Simulation summary

When ilmenite CdSnO3 (space group R-3) is calculated with PBE, the volume per atom is 13.5 Å3/atom.
We ran r²SCAN on CuSe (space group P4_2/mmc) (remark: without LO-TO splitting) and found that its maximum zone-center phonon frequency (no LO-TO splitting) is 245 1/cm. Experiment gives CuSe (hexagonal CuSe, P63/mmc) a highest zone-centre phonon of 262 cm⁻¹ (powder, micro-Raman spectroscopy).
We ran HSE06@PBE on LuYAl2O6 (space group R32) and found that its calculated electronic band gap is 7.32 eV.
When Sn2ZrTiO6 (space group P4mm) is calculated with PBEsol, the calculated electronic band gap is 1.50 eV.
When TiHf2Si6 (space group C222) is calculated with LDA, the volume per atom is 14.9 Å3/atom.
We ran PBEsol on Mn2IrNi (space group C2/m) and found that its crystal density is 12.61 g/cm^3, its average nearest-neighbour interatomic distance is 2.515 Å, its lattice parameter a is 8.434 Å, its unit-cell edge length b is 2.631 Å, its c-axis length is 4.358 Å and its angle β between the conventional lattice vectors a and c is 100.7 deg.
We ran GFN1-xTB (tight binding) on ordered Ga0.5Al0.5P (space group P-4m2) (remark: without LO-TO splitting) and found that its maximum zone-center phonon frequency (no LO-TO splitting) is 392 1/cm.
When Ba2HfZrSe6 (space group P-3m1) is calculated with SevenNet-l3i5 (machine-learned potential), the lowest optical phonon frequency at Γ (imaginary shown as negative) is -41.53 1/cm.